Calculated properties

Q: What does GGA-PBE give for lanthanum tantalate (LaTaO4) (space group P-4m2, #115)?
A: The enthalpy of formation is -2.9 eV atom⁻¹.

Q: What does r²SCAN+rVV10 give for Ba2ZrPbO6 (space group Fm-3m, #225)?
A: The electron effective mass is 0.37 m0.

Q: What does LDA give for Zr3Si5C8 (space group P3m1) (remark: doubtful: it includes the strain energy of another functional's geometry)?
A: The enthalpy of formation is 0.0 eV atom⁻¹.

Task: estimate the GGA-PBE result for Sr2ZrTiO6 (space group I4/m, #87) (biaxially strained by -0.75% in the (001) plane).
Answer: cell parameter a 5.645 Å, c-axis length 8.202 Å, mass per unit volume 5.215 g/cm^3, nearest-neighbor distance averaged over all atoms 2.117 Å, shortest center-to-vertex distance in the Zr coordination polyhedron 2.088 Å and maximum first-shell bond length around zirconium 2.104 Å

Task: estimate the MACE-MPA-0 (machine-learned potential) result for Ca2VN3 (space group C2/c) (at 2 GPa).
Answer: volume per atom 14 Å^3/atom
Experiment gives Ca2VN3 (C2/c) at ambient pressure a volume of 14.09 Å³/atom (293 K, diffraction).

Q: What does LDA give for SnGe5Se2Te4 (space group Cm, #8) (-2% [001] uniaxial strain)?
A: The volume per atom is 25 Å^3/atom.

Task: estimate the LDA result for MgZnGe2O6 (space group R3).
Answer: elastic Debye temperature θD 615.1 K

Task: estimate the GGA-PBEsol result for Tl2SbBi (space group P4/mmm, #123).
Answer: density of states within about 0.2 eV of the Fermi energy 0.493 states/eV per atom and avg. Fermi velocity vF 6.479 10⁵ m/s